{"formula": "hexagonal yttrium disilicide", "case": "(11-20) slab, thickness t = 6.1 Å", "xc": "DFT-PBE", "electronic density of states near the Fermi level (within about 0.2 eV) [states/eV per atom]": 0.386}
{"formula": "Ga8CoY2", "sg": "P4/mmm, No. 123", "case": "indium on the gallium site (In_Ga) (site 3 of 3), 6.25% In-doped", "xc": "DFT-r2SCAN", "electronic density of states near the Fermi level (within about 0.4 eV) [states/eV per atom]": 0.318}
{"formula": "ThGe2", "sg": "I41/amd", "case": "(110) surface, 4.3 Å film", "xc": "DFT-r2SCAN", "work function φ [eV]": 3.6}
{"formula": "WGeSi", "sg": "I4mm", "xc": "MACE-MPA-0 (machine-learned potential)", "bulk modulus K [GPa]": 214}
{"formula": "Zr2SrBaO6", "sg": "Imm2, No. 44", "xc": "MACE-MPA-0 (machine-learned potential)", "formation energy per atom [eV atom⁻¹]": -3.4}
{"formula": "4H-copper", "case": "(0001) slab, thickness t = 18.7 Å", "measured": "Cu (Fm-3m): mean surface energy = 1.78 J/m²", "xc": "MS2", "remark": "doubtful: it includes the strain energy of another functional's geometry", "γ_surf [J/m2]": 1.7}
{"formula": "TiGeSi", "sg": "C2/c, No. 15", "case": "(001) slab, thickness t = 10.8 Å", "xc": "DFT-PBEsol", "average nearest-neighbor distance ⟨d_NN⟩ [Å]": 2.546, "film thickness t from the outermost nuclear positions [Å]": 8.996, "minimum atomic pair distance r_min [Å]": 2.469}
{"formula": "Zn3MgSe4", "sg": "P-43m, No. 215", "xc": "DFT-PBE", "theoretical density [g/cm^3]": 4.561, "average nearest-neighbor distance ⟨d_NN⟩ [Å]": 2.503, "unit-cell parameter a [Å]": 5.802, "mean separation ⟨d⟩ between zinc and its 4 closest neighbors [Å]": 2.494, "mean separation ⟨d⟩ between magnesium and its 4 closest neighbors [Å]": 2.570}
{"formula": "SnGe3Te4", "sg": "Cm, No. 8", "case": "(010) slab, thickness t = 4.2 Å", "xc": "DFT-HSE06", "E_vac − E_VBM [eV]": 4.7}
{"formula": "Ag4KCsCl4IBr", "sg": "Pm, No. 6", "xc": "DFT-PBEsol", "bulk modulus K [GPa]": 10}
{"formula": "FePCl", "sg": "Pmn2_1, No. 31", "case": "neutral chlorine monovacancy (V_Cl), simulation box of 24 atoms", "xc": "DFT-PBEsol", "remark": "doubtful: the moment doesn't fit the electron count, so bands are partly filled on this k-mesh", "total spin moment per cell [μ_B]": 0.812, "max. atomic spin moment m_s [μ_B]": 0.433}
{"formula": "WNb4CN4", "sg": "P3m1, No. 156", "case": "sulfur on the carbon site (S_C), 1/4 substitution", "xc": "r2SCAN+SOC", "electronic density of states near the Fermi level (within about 0.4 eV) [states/eV per atom]": 0.168}
{"formula": "IrMo3O8", "sg": "P2/m, No. 10", "xc": "MACE-MPA-0 (machine-learned potential)", "elastic Debye temperature θ_D [K]": 455.1}
{"formula": "NbTaHf2C4", "sg": "P4/mmm, No. 123", "case": "(110) slab, thickness t = 9.1 Å", "xc": "DFT-PBE", "calculated band gap [eV]": 0.0}
{"formula": "Zr2CN", "sg": "P4/mmm, No. 123", "case": "(110) slab, thickness t = 11.5 Å", "xc": "DFT-PBE", "calculated band gap [eV]": 0.0}
{"formula": "WMoS4", "sg": "C2/m", "case": "sheet, 2 layers", "measured": "bulk Mo0.5W0.5S2 (alloy, 2H, P63/mmc): smallest direct gap = 1.94 eV (80 K, reflectance spectroscopy)", "xc": "GLLB-SC", "calculated direct gap E_g,dir [eV]": 2.171}